{"formula": "Ca2CdZnTe2Se2", "sg": "Pmm2", "xc": "r2SCAN", "m_e* [mₑ]": 0.22}
{"formula": "Cs2KYNb2O8", "sg": "P3m1", "xc": "r2SCAN+D3(BJ)", "maximum phonon frequency at Γ (simulation cell) [1/cm]": 895.8}
{"formula": "chalcopyrite silver aluminum sulfide", "xc": "PBEsol+D3(BJ)", "computed band gap [eV]": 2.1, "measured": "band gap 3.19 eV (single crystal, 300 K, thermoreflectance)"}
{"formula": "Be2SSe", "sg": "I-42d", "xc": "LDA", "computed minimum direct band gap [eV]": 2.527}
{"formula": "WNb2Mo3", "sg": "Amm2", "xc": "PET-MAD-S 1.6 (machine-learned potential)", "formation energy per atom [eV/atom]": 0.0}
{"formula": "Sr2As2O2Te2Se", "sg": "C2/m", "xc": "PBEsol", "remark": "doubtful", "mean high-frequency relative permittivity": 16.46, "static refractive index n(0) averaged over directions": 4.058}
{"formula": "Hf2PtSe3STe2", "sg": "Cm", "case": "+3% biaxial strain in the (001) plane, other dimensions held", "xc": "SevenNet-l3i5+D3(BJ) (machine-learned potential)", "E_strain [meV per atom]": 14.01, "⟨σ_∥⟩ (tension positive) [GPa]": 2.903}
{"formula": "Ca3S2Te", "sg": "P-3m1", "case": "-2.25% biaxial strain in the (0001) plane, other dimensions held", "xc": "r2SCAN", "E_strain [meV per atom]": 11.22, "⟨σ_∥⟩ (tension positive) [GPa]": -3.092}
{"formula": "HfCrAg intermetallic", "sg": "P4/nmm", "xc": "r2SCAN", "remark": "without LO-TO splitting", "highest optical phonon frequency at Γ [1/cm]": 351}
{"formula": "LuCuCd intermetallic", "sg": "P63/mmc", "xc": "r2SCAN", "remark": "without LO-TO splitting", "highest optical phonon frequency at Γ [1/cm]": 184}
{"formula": "TiVW2", "sg": "F-43m", "xc": "PBEsol", "remark": "without LO-TO splitting", "highest optical phonon frequency at Γ [1/cm]": 280}
{"formula": "Heusler ScPd2Sn", "sg": "Fm-3m", "case": "+2% uniaxial strain along [001]", "xc": "PBEsol", "volume per atom [A^3/atom]": 17, "measured": "unstrained ScPd2Sn (Fm-3m): volume 17.19 Å³/atom (diffraction)"}
{"formula": "WZr3C4", "sg": "Amm2", "xc": "PET-OMAD-S (machine-learned potential)", "volume per atom [A^3/atom]": 15}
{"formula": "Pb3HgSTe3", "sg": "R3m", "xc": "HLE17", "directional harmonic mean hole mass ⟨1/m_h*⟩⁻¹ [mₑ]": 1.305}
{"formula": "BaPdPO6", "sg": "P312", "xc": "SevenNet-0 (machine-learned potential)", "formation energy per atom [eV/atom]": -1.6}
{"formula": "Ga2PSb", "sg": "Cm", "xc": "r2SCAN", "volume per atom [A^3/atom]": 24}
{"formula": "Mg2PtSn intermetallic", "sg": "P4/mmm", "xc": "vdW-DF3-opt2", "formation energy per atom [eV/atom]": -0.5}
{"formula": "LiHfPtTl intermetallic", "sg": "F-43m", "xc": "PBEsol", "directional harmonic mean hole mass ⟨1/m_h*⟩⁻¹ [mₑ]": 0.500, "Voigt–Reuss–Hill shear modulus [GPa]": 58.52, "E_Hill [GPa]": 153.6, "C11 [GPa]": 176.5, "C12 [GPa]": 116.4}
{"formula": "BaHfSb2O8", "sg": "C2/m", "case": "on the lattice of BaHfAs2O8", "xc": "evGW@r2SCAN", "computed band gap [eV]": 5.3}
{"formula": "Sn3GeSi6", "sg": "R3m", "case": "+3.38% shear strain between [0001] and [11-20]", "xc": "HSEsol", "computed minimum direct band gap [eV]": 0.464, "E_strain [meV per atom]": 3.873, "shearing stress [GPa]": 1.524}
{"formula": "Ta4Ru3Al intermetallic", "sg": "P4/mmm", "xc": "r2SCAN", "volume per atom [A^3/atom]": 16}
{"formula": "Ca3PBr3", "sg": "Pm-3m", "xc": "DD-r2SCANH", "computed band gap [eV]": 3.2}
{"formula": "Al4PAs3", "sg": "P-4m2", "case": "+3% biaxial strain in the (001) plane", "xc": "PET-MAD-S 1.6+D3(BJ) (machine-learned potential)", "mean κ_lat (T = 300 K) [W m⁻¹ K⁻¹]": 55.50, "lattice thermal conductivity κ_⊥ (normal to c) at room temperature [W m⁻¹ K⁻¹]": 62.34, "κ_L along the c axis at room temperature [W m⁻¹ K⁻¹]": 41.82, "average κ_L at room temperature (isotopically pure) [W m⁻¹ K⁻¹]": 55.50}
{"formula": "mercury phosphide HgP2", "sg": "P63/mmc", "case": "at 8 GPa", "xc": "HSE06+D3(BJ)", "remark": "doubtful: it relaxed to a cell whose proportions differ from the given one's by over 8%", "computed band gap [eV]": 0.0}
{"formula": "niobium molybdenum nitride Nb3Mo3N4", "sg": "P4mm", "xc": "PET-OMat-S (machine-learned potential)", "C44 [GPa]": 95.86, "ν_H": 0.299, "longitudinal sound speed in the polycrystalline material [km/s]": 7.370, "polycrystalline transverse sound velocity [km/s]": 3.943, "θ_D from the mean sound velocity [K]": 574.9}
{"formula": "RbCaH2F", "sg": "P4/mmm", "case": "-0.8% uniaxial strain along [100]", "xc": "HSE06", "computed band gap [eV]": 4.2}
{"formula": "Cs2GeCl5Br", "sg": "I4mm", "xc": "PBE0", "computed minimum direct band gap [eV]": 3.783}
{"formula": "ScNiPdIn intermetallic", "sg": "F-43m", "xc": "PBEsol", "volume per atom [A^3/atom]": 16}
{"formula": "zirconium niobium copper silicide ZrNbCu2Si4", "sg": "P4mm", "xc": "HSE06", "volume per atom [A^3/atom]": 15}
{"formula": "Au2Ag2Al intermetallic", "sg": "I4/mmm", "xc": "PET-MAD-S 1.6 (machine-learned potential)", "volume per atom [A^3/atom]": 17}
{"formula": "MoRu2Ni", "sg": "P-6m2", "case": "at 4.5 GPa", "xc": "HSE06", "computed band gap [eV]": 0.0}
{"formula": "Pd3Au", "sg": "I4/mmm", "case": "at 2 GPa", "xc": "r2SCAN", "volume per atom [A^3/atom]": 15}